DFT results

MoPd2 (space group R-3m) by EAM (force field) -> volume per atom 15.7 Å³ per atom
YScIn2N4 (space group P4/mmm) by PBEsol -> volume per atom 12.7 Å³ per atom
CaSiSeO6 (space group P312) by HSE06 (remark: without LO-TO splitting) -> highest Γ-point phonon frequency 808 cm^-1
Ta8MnMo (space group P-1) by r2SCAN -> volume per atom 17.0 Å³ per atom
Mg3Zn3S2Te4 (space group P1) by HISS -> bulk modulus B 51 GPa
MgCdS2 (space group I41/amd) by HSE06 -> calculated energy band gap 1.84 eV
BaCa3SbTe2Cl (space group Immm) by r2SCAN -> volume per atom 34.6 Å³ per atom
InFeB2O6 (space group R-3) by r2SCAN (remark: not the ground state) -> min. optical phonon freq. at Γ (imag. as negative) 178.4 cm^-1
B11 TiAu (space group P4/nmm) by PET-OMat-S (machine-learned potential) (remark: without LO-TO splitting) -> highest Γ-point phonon frequency 276 cm^-1
L12 Ni3Sn by PET-OMat-S (machine-learned potential) -> enthalpy of formation -0.18 eV atom⁻¹; vs expt.: Ni3Sn (LT, P63/mmc): formation enthalpy = -93.8 kJ/mol (298 K)
Pb5SeTe4 (space group C2/m), (010) biaxial strain, ε = +2% by PET-OMat-S (machine-learned potential) -> volume per atom 35.1 Å³ per atom
B3N2As (space group I-4m2) by PBEsol on HSE06 bands + SOC -> μn (directional avg., T = 300 K) 501.6 cm²/Vs, mobility of electrons within the basal plane at T = 300 K 682.9 cm²/Vs, electron mobility parallel to c at 300 K 139.1 cm²/Vs, electron mobility parallel to the applied stress at 300 K 139.1 cm²/Vs, μn (⊥ stress, avg., 300 K) 682.9 cm²/Vs, isotropically averaged hole mobility (T = 300 K) 85.53 cm²/Vs
SrAg2Zn2 (space group I4/mmm) by r2SCAN -> enthalpy of formation -0.21 eV atom⁻¹
W2ZnSi3 (space group P4mm) by LDA -> volume per atom 13.6 Å³ per atom
copper(I) dicyanamide (space group Cmcm) by MS1 (remark: doubtful) -> hole eff. mass (directional harmonic avg.) 5.402 mₑ
Be2Mg2SeTe3 (space group R3m) by PET-OMat-S (machine-learned potential) -> enthalpy of formation -0.67 eV atom⁻¹
Ag (space group Fm-3m), +1% uniaxial strain along [110] by WC -> density of states within about 0.2 eV of the Fermi energy 0.259 states/eV per atom, avg. Fermi velocity vF 14.49 10⁵ m/s, direction-averaged Drude plasma frequency 9.289 eV, ρ0λ averaged over transport directions 8.396 10⁻¹⁶ Ω m², energy relative to the unstrained structure 0.219 meV/atom, longitudinal stress in uniaxial tension (+) or compression (−) 0.709 GPa; vs expt.: unstrained Ag (Fm-3m): plasma energy = 9.2 eV (Drude fit with constant interband permittivity)
La2RhAu (space group Amm2) by r2SCAN -> volume per atom 25.7 Å³ per atom
Sc2BiSb5S12 (space group P1) by HSE06 -> calculated energy band gap 2.31 eV
Mg3HgS4 (space group P-43m), under 4 GPa pressure by PBEsol (remark: without LO-TO splitting) -> highest Γ-point phonon frequency 384 cm^-1
Hf3Cu2Zn (space group P4/mmm) by r2SCAN -> theoretical density 11.80 g cm⁻³, mean nearest-neighbour distance 2.789 angstrom, a 3.229 angstrom, c-axis lattice parameter 9.821 angstrom, mean first-shell distance at the Hf site 2.958 angstrom
Ta4NiCo (space group I422) by EAM (force field) -> min. optical phonon freq. at Γ (imag. as negative) 71.56 cm^-1
NaCuSe (space group Cmcm), under 2 GPa pressure by r2SCAN+D3(BJ)-ATM -> volume per atom 19.8 Å³ per atom; vs expt.: NaCuSe (P4/nmm) at ambient pressure: volume = 19.11 Å³/atom (diffraction)
calcium diazenide (space group I4/mmm), lattice fixed to that of SrN2 by r2SCAN (remark: doubtful) -> phonon-limited in-plane resistivity ρab at 300 K 98.75 uOhm cm, c-axis resistivity due to electron-phonon scattering at 300 K 51.30 uOhm cm, electron-phonon coupling strength λ 1.330, conduction-electron mean free path at 300 K 1.721 nm
TaTiMo2P4 (space group Pmm2) by PET-OMAD-S (machine-learned potential) -> bulk modulus B 192 GPa
Ti2AlC MAX phase (space group P63/mmc) by PBEsol -> volume per atom 13.6 Å³ per atom
HgMg4Se2Te3 (space group R3m) by PBEsol -> volume per atom 30.7 Å³ per atom
Li2AlIrO4 (space group P2/m), +1% biaxial strain in the (100) plane by MACE-MPA-0 (machine-learned potential) -> volume per atom 9.2 Å³ per atom
ZrZnSb2 (space group Amm2) by PET-OMat-S (machine-learned potential) -> bulk modulus B 73 GPa
MgNbIrZn (space group F-43m) by optPBE-vdW -> volume per atom 16.0 Å³ per atom
ScSe (space group F-43m) by r2SCAN -> volume per atom 27.3 Å³ per atom; vs expt.: ScSe (Fm-3m): volume = 20.09 Å³/atom (diffraction)
Rh4GaAlSn2 (space group Pmmm), lattice fixed to that of Co4GaAlSn2 by r2SCAN -> density of states within about 0.2 eV of the Fermi energy 0.679 states/eV per atom